DFT results

crystal	space group	case	method	calculated min. direct gap [eV]	observed
Ga1 In1 Se3	P21/m, no. 11	2D sheet, 2-layer-thick film	HSE12	2.230	-
(001)-oriented O5 Sc2 Ti1 surface	Cmcm, no. 63	d_slab = 10.0 Å	r2SCAN+D3(BJ)	4.088	-
cesium hexachlorocerate(IV) (Cs2CeCl6)	P-3m1, no. 164	(0001) facet, d_slab = 12.0 Å	PBEsol	1.822	-
(110)-oriented Al1 In2 P3 surface	Cmc21, no. 36	d_slab = 4.0 Å	HSE12	3.325	-
(001)-oriented Cl4 Hg1 K2 surface	C2/m, no. 12	d_slab = 6.9 Å	HSEsol	4.465	-
(11-20)-oriented As1 In1 Te1 Zn1 surface	R3m, no. 160	d_slab = 8.6 Å	HSE06	1.764	-
Th2NBiO	I-4m2	(100) surface, 4.1 Å film	HSE06	0.647	-
(010)-oriented As1 Ca2 Ga1 Ge1 surface	P21/m, no. 11	d_slab = 4.1 Å	r²SCAN	0.834	-
K2 Pd1 Te2	Immm, no. 71	-	SCAN	1.318	-
(110)-oriented Bi1 Ca1 Cl1 O2 surface	P21/m, no. 11	d_slab = 10.2 Å	HSE06	4.325	-
Ag2CdSiS4	I-42m	-	HSE12	2.601	Ag2CdSiS4 (Pmn21): band gap 2.56 eV (powder, diffuse reflectance)
Hf2 S3 Se1	P21/m, no. 11	-	r2SCAN+rVV10	1.174	-
(001)-oriented β-zinc molybdate surface	-	d_slab = 7.3 Å	r2SCAN+rVV10	2.698	ZnMoO4 (P2/c): optical gap 3.17 eV (at an unstated temperature, by optical absorption, on a powder of microcrystals)
(11-20)-oriented Ba2 Sb2 Sr1 surface	P-3m1, no. 164	d_slab = 8.6 Å	TASK	1.583	-
(100)-oriented Cd4 Hg1 Se5 surface	I-4m2, no. 119	d_slab = 6.5 Å	PBEsol	1.215	-
(001)-oriented Sn2 Sr5 surface	C2/c, no. 15	d_slab = 4.2 Å	r²SCAN	0.376	-